Calculated properties

Compound	Symmetry	Case	Theory	Mean atomic volume [Å^3/atom]	experiment
orthorhombic titanium monosilicide (TiSi)	Cmcm	-	MS-PBEl	15	-
NaLa2C3O9F	P-6m2	-	PBEsol	12	-
rhombohedral Co1 Ni1 O2	R-3m	biaxial ε_∥ = +1.2%, (0001) plane	r²SCAN-L	10	-
hexagonal Ba1 Cu1 Ga1	P-6m2	-	PBEsol	25	-
monoclinic La1 Na1 Se4 Sr2	P2/m	-	r²SCAN	30	-
hexagonal-diamond Ge	P63/mmc	-	GFN1-xTB (tight binding)	24	Ge (Fd-3m): volume = 22.64 Å³/atom (298 K, diffraction)
rhombohedral Ac1 Se2 Tl1	R-3m	-	PET-OMat-S (machine-learned potential)	35	-
GaAlN2	P4/nmm	at 10 GPa	PBEsol+D3	9	-
monoclinic In1 S1 Si1 Te2	C2	at a pressure of 2 GPa	PET-OMat-S+D3(BJ) (machine-learned potential)	26	-
cubic Ag1 Cu1 In1 Sc1	F-43m	-	HSE06	18	-
tetragonal In1 Lu1 O8 P2	I-4m2	-	PBEsol	11	-
MgPdCuGa	F-43m	-	SG4	14	-
monoclinic In2 N4 Si1 Zn1	Pm	-	HISS	13	-
hexagonal N2 Nb1 Ta1	P-6	-	PET-OMat-S (machine-learned potential)	12	-
In5P2As2Sb	R3m	-	PET-MAD-S 1.6 (machine-learned potential)	28	-
trigonal Au1 Sc1 Se2	P-3m1	-	r²SCAN	22	-